Computed values

cubic intermetallic YZrIn2 (Fm-3m) | DFT (r2SCAN) | density 7.025 g/cm³ | mean distance to the nearest neighbour 3.157 Å | lattice constant a 7.290 Å | mean distance from the In site to its 8 nearest neighbours 3.157 Å
Mg3N2 (P63/mmc), +2% biaxial strain in the (0001) plane | PET-MAD-S 1.6 (machine-learned potential) | volume 12.8 Å³/atom
orthorhombic Mg5 S3 Se1 Te1 (Imm2), at 0.5 GPa | DFT (LDA) | volume 24.7 Å³/atom
rhombohedral InGa3As4 (indium gallium arsenide) (R3m) | DFT (LDA) (remark: without LO-TO splitting) | highest zone-center phonon 271 cm-1
hexagonal MoN (molybdenum nitride) (P63/mmc), +0.5% uniaxial strain along [0001] | r²SCAN+D3(BJ) | volume 9.9 Å³/atom [expt.: unstrained MoN (P63mc): volume = 10.01 Å³/atom (diffraction)]
monoclinic Cu4 S6 Si1 Sn1 (Cm) | MACE-MPA-0 (machine-learned potential) | shear modulus (Hill average) 25.47 GPa | Young's modulus (Hill average) 67.62 GPa | highest zone-centre vibration of the computed cell 465.1 cm⁻¹ | energy of mixing from Cu2SiS3 and Cu2SnS3 in the Cmc21 structure 6.014 meV/atom | Poisson's ratio (Hill average) 0.328 | longitudinal speed of sound in a polycrystal 4.810 km/s
tetragonal ZrNi2P2 (zirconium nickel phosphide) (I4/mmm) | HSEsol | density of states within about 0.2 eV of the Fermi level 0.165 states/eV per atom
hexagonal intermetallic Sc4InAl (P-6m2) | DFT (PBEsol) | formation energy -0.39 eV/atom
orthorhombic C1 Hf3 N3 Ti1 (Immm) | hybrid DFT (HSE06) (remark: doubtful: it includes the strain energy of another functional's geometry) | formation energy -1.62 eV/atom
SrCaPt2Ga2 (P-3m1) | r²SCAN+SOC | density of states within about 0.2 eV of the Fermi level 0.546 states/eV per atom
HfTa3C4 (Pm-3m) | DFT (PBEsol) | bulk modulus 322 GPa
V3W2 (I4/mmm) | DFT (r2SCAN) | volume 14.2 Å³/atom
Cu2SnO2 (C2/c) | DFT (PBEsol) (remark: doubtful) | static dielectric constant 19.3
rhombohedral C1 Ge1 Si8 (R3m), at 4 GPa | DFT (PBEsol) | lowest optical phonon at the zone centre (negative if imaginary) 64.61 cm⁻¹
orthorhombic intermetallic ScZnGaAl (Pmmm) | DFT (PBEsol) | bulk modulus 91 GPa
hexagonal NaLiS2 (sodium lithium sulfide) (P-6m2) | SevenNet-l3i5 (machine-learned potential) (remark: without LO-TO splitting) | highest zone-center phonon 413 cm-1
orthorhombic intermetallic HfTaGa (Ima2) | DFT (PBEsol) | volume 17.6 Å³/atom
cubic KAg3SnSe4 (potassium silver tin selenide) (P-43m) | r²SCAN+D3(BJ)-ATM (remark: without LO-TO splitting) | highest zone-center phonon 245 cm-1
Ba2Sr2InGa3Al4 (I4mm) | DFT (r2SCAN) | volume 27.4 Å³/atom
monoclinic Cs1 Pb2 Rb1 S1 Te2 (Cm), +3.6% shear strain between [001] and [010] | DFT (r2SCAN) | lowest optical phonon at the zone centre (negative if imaginary) 17.65 cm⁻¹ | mean electronic relative permittivity 6.115 | long-wavelength refractive index (mean over directions) 2.473
MnFePdGa (F-43m) | MACE-MPA-0 (machine-learned potential) | shear modulus (Hill average) 52.70 GPa | Young's modulus (Hill average) 140.5 GPa | elastic constant C11 171.1 GPa | elastic constant C12 124.4 GPa | elastic constant C44 90.14 GPa | Poisson's ratio (Hill average) 0.333
TiTa3Si2 (Fmm2), +1% biaxial strain in the (001) plane | DFT (r2SCAN) | lattice constant a 5.065 Å | lattice constant b 8.817 Å | lattice constant c 8.630 Å | density 11.15 g/cm³ | mean distance to the nearest neighbour 2.601 Å | shortest distance from Ti to its first shell of neighbours 2.643 Å
rhombohedral MgGe2 (magnesium germanide) (R-3m) | r²SCAN+SOC | density of states within about 0.4 eV of the Fermi level 0.229 states/eV per atom
IrPd (P-6m2) | HSE12 | volume 14.3 Å³/atom
orthorhombic Ba2MgS3 (barium magnesium sulfide) (Immm) | hybrid DFT (HSE06) | electron effective mass 0.43 m_e
monoclinic Ti6MoWGe4 (titanium molybdenum tungsten germanide) (C2/m) | DFT (PBEsol) | formation energy -0.54 eV/atom
triclinic B2 O3 Pb1 S3 Zr1 (P1) | DFT (PBEsol) | transverse speed of sound in a polycrystal 2.313 km/s | elastic Debye temperature 298.5 K
hcp Ti, +1.5% shear strain between [11-20] and [1-100] | TM | density of states within about 0.2 eV of the Fermi level 1.039 states/eV per atom | mean Fermi velocity 2.856 10⁵ m/s | energy relative to the unstrained cell 0.905 meV/atom | shear stress 0.789 GPa
ZrV2Mo3 (P2/m) | HISS | computed band gap 0.00 eV
Ba2RhPd (R3m), +1.5% uniaxial strain along [1-100] | DFT (PBEsol) | lowest optical phonon at the zone centre (negative if imaginary) 49.77 cm⁻¹
trigonal C3 Ge1 Zr2 (P3m1) | DFT (PBEsol) (remark: doubtful) | electron effective mass 0.53 m_e
tetragonal HfNb2VC4 (hafnium niobium vanadium carbide) (P4/mmm) | PET-MAD-S 1.6 (machine-learned potential) | bulk modulus 261 GPa